| Compound | Symmetry | Method | Remark | V/N [Å³/atom] | experiment |
|---|---|---|---|---|---|
| NiCo2Cd3 | P4/mmm | DFT-PBEsol | - | 14 | - |
| BaRuIrAs2 | I-4m2 | r²SCAN+SOC | - | 22 | - |
| LaGa6Pd | P4/mmm | BEEF-vdW | - | 20 | - |
| HfMoCu | P4/nmm | DFT-HSE06 | - | 16 | - |
| LiScI4 | P2/m | rVV10 | - | 34 | - |
| graphite (carbon) | P63/mmc | BEEF-vdW | doubtful: it relaxed to a cell whose proportions differ from the given one's by over 8% | 10 | volume = 8.82 Å³/atom (diffraction) |
| V2CrFe | Fm-3m | DFT-PBEsol | - | 12 | - |
| ordered LiHgTe0.5Se0.5 | C2/m | DFT-r2SCAN | - | 27 | - |
| Zr2AgAuZn2 | P-6m2 | HISS | - | 18 | - |
| AgZr4InC2 | P-6m2 | AM05 | - | 17 | - |
| Pd5Ge2Si3 | P4/mmm | DFT-PBEsol | - | 15 | - |
| AuInSb2 | P4/mmm | DFT-PBEsol | - | 24 | - |